Calculated properties

KAg15Al16Te8Se24 (space group No. 1) | HSEsol | enthalpy of formation -0.69 eV atom⁻¹
AgZnGaSe3 (space group No. 122) | DFT (r2SCAN) | volume per atom 24.1 A^3/atom
Ca2YSbO6 (space group No. 14) | DFT (r2SCAN) | volume per atom 13.1 A^3/atom
OsSi7O16 (space group No. 5) | DFT (r2SCAN) | total magnetic moment per atom 0.08 μB/atom
ZrZn2Ga (space group P4/mmm), (111) surface | DFT (r2SCAN) (remark: on (111), next to Zn and Zr) | DFT-r2SCAN energy of side-by-side H2O dissociation products -1.62 eV
La2FeGaO6 (space group No. 14) | DFT (r2SCAN) | volume per atom 12.0 A^3/atom
rhombohedral antimony (space group No. 166), spin-paired calculation | r2SCAN+rVV10 | enthalpy of formation 0.00 eV atom⁻¹; vs observed: Sb (amorphous, IV explosive): formation enthalpy = 2.54 kcal/mol (298 K)
Na4Hf2Si3O12 (space group R-3c) | DFT (r2SCAN) | total magnetic moment per atom 0.00 μB/atom
BaYCuTe3 (space group No. 63) | hybrid DFT (HSE06) | calculated smallest direct gap 1.52 eV | calculated SOC-corrected band gap 0.91 eV
Ag2HgGeTe4 (space group No. 121), (101) surface | r2SCAN+rVV10 (remark: perhaps lowered by a distortion) | surface energy γ 0.36 J/m^2
Ni3Sn4 (space group No. 12), (001) surface | DFT (r2SCAN) | ΔE_ads of undissociated H2O at the r²SCAN level -0.36 eV
HgTi(BO3)2 (space group No. 148) | DFT (r2SCAN) | shear modulus μ 43 GPa | Young's modulus E 118 GPa
Sr3Sc(BO3)3 (space group R-3) | DFT (r2SCAN) | volume per atom 12.2 A^3/atom; vs observed: volume = 12.20 Å³/atom (diffraction)
Y8Sc18GaN27 (space group No. 156) | r2SCANh | total magnetic moment per atom 0.00 μB/atom
Ra3Ga2O6 (space group I4/mmm) | DFT (r2SCAN) | shear modulus μ 42 GPa | Young's modulus E 109 GPa
Sc3Ir2Ge3 (space group Cmcm), (041) surface | DFT (r2SCAN) | work function 3.69 eV
half-Heusler ScPdSb (space group No. 216) | DFT (r2SCAN) | volume per atom 21.3 A^3/atom
Ga5Ge (space group No. 65), (100) surface | RPBE (remark: relaxed again to a volume 9% larger than its try's) | CO adsorption energy (RPBE) 0.00 eV
LaSnBi (space group No. 63), (021) surface | r2SCAN+rVV10 | surface energy γ 0.91 J/m^2
lithium chromate(V) (space group No. 31) | r2SCAN+U | volume per atom 10.4 A^3/atom
Zr6Rh7Ga16 (space group No. 225), (111) surface, slab: large | RPBE | E_ads(H) from RPBE -1.34 eV | OH adsorption energy (RPBE) -2.298 eV | RPBE-calculated ΔE_ads(H) − ΔE_ads(OH) 0.95 eV
Sr5Ge2N6 (space group No. 15) | DFT (r2SCAN) | enthalpy of formation -0.81 eV atom⁻¹
Ti4MoC4 (space group No. 87) | DFT (PBEsol) | bulk modulus B 236 GPa
Sc3GaO6 (space group No. 148) | hybrid DFT (HSE06) | HSE06 Fermi surface complexity factor for electrons 2.3 | HSE06 conduction-band effective mass in the light-mass direction 2.88 m_e | largest principal electron effective mass (HSE06) 3.19 m_e | minimum vertical separation between the two lowest conduction bands near the CBM (HSE06) 0.15 eV | assured n-type complexity factor calculated with the HSE06 hybrid functional 2.3 | assured m*_DOS,e (HSE06) 4.35 m_e
Ta4Ni3 (space group No. 191) | DFT (r2SCAN) | enthalpy of formation -0.21 eV atom⁻¹
Gd2Mo3O12 (space group C2/c), neutral O vacancy, O-rich | r2SCAN+U | E_f 3.57 eV
Fe3AlSi2 (space group No. 123) | DFT (r2SCAN) | shear modulus μ 154 GPa | Young's modulus E 383 GPa
NaAsS2 (space group P21/c) | r2SCAN, averaged at 300 K, over all directions | avg. m_h* 1.56 m_e
ordered Sc2Te2.5Se0.5 (space group No. 12) | r2SCAN+rVV10 | shear modulus μ 26 GPa | Young's modulus E 64 GPa
Ti3GaC2 (space group P63/mmc), (10-10) surface | the study of adsorption in HSE06+D4 (starting from r2SCAN's structures) | energy of adsorption of OH from the D4-corrected HSE06 hybrid functional -1.501 eV
Si2Se (space group No. 63) | r2SCAN+D4 | volume per atom 22.9 A^3/atom
K3In2Te4 (space group No. 2), (2-10) surface | DFT (r2SCAN) | surface energy γ 0.16 J/m^2